{"compound": "ZnTe", "space_group": "C2/m", "method": "PET-OMat-S+D3(BJ) (machine-learned potential)", "V/N [Å³ per atom]": 27, "experimental value": "ZnTe (F-43m): volume = 28.08 Å³/atom (diffraction)"}
{"compound": "Sr-Au-In-Sn compound SrAu2InSn", "space_group": "Imm2", "method": "OFR2", "V/N [Å³ per atom]": 24}